chalcopyrite BeGeAs₂ was studied in WC, where its m_e* equals 0.31 m0. Na₂MoCl₄F₂ (No. 12) was studied in DFT (r2SCAN), where its magnetic moment per atom equals 0.22 Bohr magnetons per atom. Within hybrid DFT (HSE06), TiMo₂RuN₄ (No. 164) (remark: doubtful: it includes the strain energy of another functional's geometry) is found to have a formation enthalpy of -0.44 eV/atom. SnGe₇Se₇Te (No. 25) was studied in SOGGA, where its theoretical HOMO-LUMO gap equals 0.000 eV. A neutral vacancy on the Sn sublattice (VSn) (next to 6 S) in a sheet of Sn₄TeS₇ (36-atom cell) was studied in AM05 (remark: doubtful), where its EA equals 5.39 eV. AgBO₂ (No. 15) was studied in hybrid DFT (HSE06), where its shortest interatomic distance equals 1.472 angstrom. Within mBJ, Ga2SeSTe (Cc) is found to have an onset of the high-absorption region (α ≥ 10/μm) of 3.132 eV, a reflectivity at 589 nm of 20.44 %, a refractive index at 589 nm of 2.650, an imaginary refractive index (589 nm) of 0.000, a refractive index at 193 nm of 2.051 and an imaginary refractive index (193 nm) of 1.826. WMo₇N₄ (No. 25) was studied in DFT (r2SCAN), where its cell length a equals 4.210 angstrom, its b-axis lattice constant equals 4.238 angstrom and its c-axis length equals 8.142 angstrom. A neutral Ta vacancy in ZnTa2N4 (Fd-3m) (28-atom cell) was studied in DFT (r2SCAN), where its average displacement of first-nearest-neighbor atoms away from the defect site equals 0.202 angstrom and its max. displacement of host atoms equals 0.214 angstrom. An Al-for-Sb substitution (AlSb) in tetradymite-type Sb₂SeTe₂ (1 in 14) was studied in DFT-LDA (remark: doubtful: it includes the strain energy of another functional's geometry), where its ΔE_sub equals -0.84 eV. Within MACE-MPA-0 (machine-learned potential), Ni₆TiSiGe₃ (No. 187) is found to have a C44 of 75.98 GPa, a highest Γ-point phonon frequency of the simulation cell of 394.4 1/cm, an energy of mixing ΔE_mix (reference states: Ni₆TiGe₄ and Ni₆TiSi₄, both in space group P6̄m2) of -24.17 meV atom⁻¹, a Hill-averaged Poisson ratio of 0.336, a longitudinal sound velocity v_l (polycrystalline) of 5.633 km/s and a transverse sound velocity v_t of the polycrystalline aggregate of 2.803 km/s. an IrRhNi₂Al₄(1 1 0) slab (No. 123) (6.2 Å film) was studied in DFT-LDA (remark: doubtful), where its electronic density of states near the Fermi level (within about 0.2 eV) equals 0.491 states/eV per atom. Within DFT (r2SCAN), a ZrIn₂(0 0 1) slab (No. 141) (20.3 Å film) is found to have a work function of 3.84 eV. Within DFT-LDA, a neutral vacancy on the Pb sublattice (VPb) (site 5 of 5) in Pb₅SnS₅Se (No. 6) (24-atom cell, from the pure elements) (remark: doubtful: it includes the strain energy of another functional's geometry) is found to have an energy of formation of 2.33 eV. Within DFT-LDA, Au₂Cu (No. 139) (remark: doubtful: the cells may differ in a second way, such as a distortion that only some of them made, so their differences needn't come from the stated change) is found to have an electronic density of states near the Fermi level (within about 0.4 eV) of 0.287 states/eV per atom. CdHg₂Zn₂Te₅ (No. 160) was studied in Stillinger-Weber (force field), where its mean atomic volume equals 31.5 A^3/atom. V substituting for Hf in HfCuAl2 (P4/mmm) (1 in 8) was studied in hybrid DFT (HSE06), where its ΔE_sub equals 0.81 eV. The (101) surface of V5S4 (I4/m) (8.8 Å film) was studied in r²SCAN+D3(BJ)-ATM, where its electronic density of states near the Fermi level (within about 0.2 eV) equals 0.649 states/eV per atom. a HgZn₂SSe₂(0 1 0) slab (No. 44) (4.0 Å film) was studied in HISS, where its theoretical VBM–CBM gap equals 2.79 eV. A neutral Se-on-Pb antisite (next to 2 S and 4 Te) in Pb5SSe2Te2 (Immm) (30-atom cell, from the pure elements) was studied in hybrid DFT (HSE06) (remark: doubtful: a reported test of magnetic order or of stability may not show what is said of it), where its energy of formation equals 1.75 eV. A neutral Li interstitial in KTaO3 (C2/m) (30-atom cell) was studied in hybrid DFT (HSE06), where its theoretical width of the largest electronic gap close to E_F equals 4.429 eV, its theoretical HOMO-LUMO gap equals 1.265 eV and its net magnetic moment of the simulation cell (spin only) equals 1 μ_B. Measurements on undoped KTaO3 (Pm-3m) find a band gap of 3.5 eV (powder, diffuse reflectance). Within r²SCAN+D3(BJ), Bi₃AsS₃ (No. 11) is found to have a theoretical VBM–CBM gap of 0.57 eV. GdSeO3Cl (Pnma) was studied in DFT (PBEsol), where its formation enthalpy equals -2.07 eV/atom. A Sn-for-Ru substitution (SnRu) in FeSi-type RuGe (1 in 16) was studied in PBEsol+DMFT, where its maximum dynamically screened moment of a d shell in the paramagnetic state equals 0.154 μ_B and its max. d-shell μ_inst equals 1.450 μ_B.